DFT results

Calculations on Ga$_{2}$In$_{4}$Se$_{3}$Te$_{3}$ in P3m1 with HSE06+D3 yield a theoretical band gap of 1.01 eV.

With DFT (PBEsol), we obtain for SbSc$_{5}$ in Cmmm a theoretical band gap of 0.00 eV.

Calculations on O$_{7}$Si$_{2}$Ti$_{2}$ in C2/m (uniaxial [010] strain of +2.25%) with vdW-DF yield a theoretical band gap of 0.00 eV.

Calculations on Al$_{2}$As$_{5}$In$_{3}$ in R$\bar{3}$m with DFT (PBEsol) yield a theoretical band gap of 0.00 eV.

With DFT (PBEsol), we obtain for Cu$_{3}$MoS$_{4}$ in Imm2 a theoretical band gap of 0.00 eV.

Calculations on CoNi$_{3}$Sn$_{2}$Y$_{4}$ in Cm (ε$_{biax}$ = -0.5% in the (010) plane) with HSE06 hybrid DFT yield a theoretical band gap of 0.00 eV.

Calculations on F$_{5}$O$_{2}$Pd in P1 (uniaxial [001] strain of +2.4%) with DFT-LDA yield a theoretical band gap of 0.00 eV.

With PBEsol+SOC, we obtain for Co$_{3}$Pd in P6$_{3}$/mmc (FM) a theoretical band gap of 0.00 eV.

With r2SCAN meta-GGA, we obtain for CuCoCl3I in P1 a theoretical band gap of 0.00 eV.

With HISS, we obtain for Al$_{7}$Co$_{5}$ in Amm2 a theoretical band gap of 0.00 eV.

With DFT (PBEsol), we obtain for AgSnSr in P$\bar{6}$m2 a theoretical band gap of 0.00 eV.

With HSE06 hybrid DFT, we obtain for Al3GaN4 in Pm-3m a theoretical band gap of 3.35 eV. In experiments on Al0.75Ga0.25N (alloy, wurtzite, P63mc), the band gap is 5.25 eV (film, 300 K, deep-UV photoluminescence).